Simulation summary

We ran PBE on a (11-20) slab of Ga2CO (P3m1, #156) (10.0 Å thin film) and found that its surface energy is 1.01 J/m².
When an isolated sheet of NbCrSe4 (P2/m, #10) (number of layers: 2) is calculated with rev-vdW-DF2, the mean distance to the nearest neighbour is 2.512 Å, the height between the outermost atoms is 9.349 Å and the mean spacing of the layers is 6.143 Å.
We ran LDA on an isolated sheet of α-germanium(II) selenide (Pnma, #62) (number of layers: 2) and found that its ionization potential is 4.78 eV. In the lab, GeSe (orthorhombic (GeS-type, Pnma)) shows an ionisation energy of 5.47 eV (photoemission).
When TiWO4 (Cm, #8) is calculated with r²SCAN, the density of states within about 0.4 eV of the Fermi level is 0.188 states/eV per atom.
When ScLuS2 (P4/mmm, #123) is calculated with rev-vdW-DF2, the volume is 18.3 Å³ per atom.
When Zn3BN3 (P4/mmm, #123) is calculated with PBEsol, the density of states within about 0.4 eV of the Fermi level is 0.052 states/eV per atom.
When the (101) surface of Zr2Fe (I4/mcm) (4.2 Å film) is calculated with r²SCAN, the work function is 3.64 eV.
When a slab model of the (110) surface of Cu (copper) (≈9 Å thick, Cu → Pd substitution at the outermost Cu sites) is calculated with LDA, the work function is 5.19 eV.
When the (010) surface of CuGaSSe (Cc) (11.5 Å film) is calculated with PBEsol, the surface energy is 0.45 J/m².
When SnCa3H2 (Cmcm, #63) is calculated with PBEsol, the formation energy is -0.68 eV per atom.
We ran PET-OMat-S (machine-learned potential) on Ru2TeSe3 (P21) and found that its volume is 19.1 Å³ per atom.
We ran PBE on the neutral Vac_Al defect in ordered In0.5Al0.5As0.5Sb0.5 (Pmm2, #25) (cell size N_atoms = 32) and found that its mean outward shift of the defect site's first shell of neighbours is -0.289 Å and its largest shift of a host atom is 0.461 Å.